First-principles data

Task: estimate the r2SCAN result for TlSr2PoO6 (space group P21/c, #14).
Answer: total magnetic moment per atom 0.0 μB/atom

Task: estimate the r2SCAN result for CsMnP (space group P4/nmm, #129).
Answer: total magnetic moment per atom 0.0 μB/atom

Task: estimate the r2SCAN+rVV10 result for RbCdAuSe2 (space group Cmme, #67).
Answer: total magnetic moment per atom 0.0 μB/atom

Task: estimate the r2SCAN+U+rVV10 result for Mn2O3 (space group Cc).
Answer: total magnetic moment per atom 1.6 μB/atom

Task: estimate the r2SCANh result for CuPN2 (space group Pna21, #33).
Answer: total magnetic moment per atom 0.0 μB/atom

Task: estimate the r2SCAN+rVV10 result for Na2HfTeO6 (space group R-3).
Answer: total magnetic moment per atom 0.0 μB/atom

Task: estimate the r2SCAN+rVV10 result for monoclinic chromium trichloride (remark: the magnetic order is undecided).
Answer: total magnetic moment per atom 0.8 μB/atom
In experiments on CrCl3 (R-3), the saturation moment per atom is 0.72 μB (in a saturating field, magnetometry).

Task: estimate the r2SCAN result for Y3Mg3Ga2Si (space group P-6).
Answer: total magnetic moment per atom 0.1 μB/atom

Task: estimate the r2SCAN result for Be2BPN4 (space group I-4, #82).
Answer: total magnetic moment per atom 0.0 μB/atom

Task: estimate the r2SCAN result for Rb2PuO4 (space group I4/mmm).
Answer: total magnetic moment per atom 0.0 μB/atom

Q: What does r2SCAN+rVV10 give for AgCuF4 (space group P21/c, #14)?
A: The total magnetic moment per atom is 0.3 μB/atom.

Q: What does r2SCAN give for LaYOs4P4 (space group P4/mmm)?
A: The total magnetic moment per atom is 0.0 μB/atom.

Task: estimate the HSE06 result for K2AuP (space group Cmcm, #63).
Answer: total magnetic moment per atom 0.0 μB/atom

Task: estimate the r2SCAN+rVV10 result for CuAlP2Se6 (space group R3, #146).
Answer: total magnetic moment per atom 0.0 μB/atom

Task: estimate the r2SCAN result for Li4NiFe3O8 (space group C2, #5).
Answer: total magnetic moment per atom 0.0 μB/atom

Task: estimate the r2SCAN+U result for BaLaNiRuO6 (space group R3, #146).
Answer: total magnetic moment per atom 0.0 μB/atom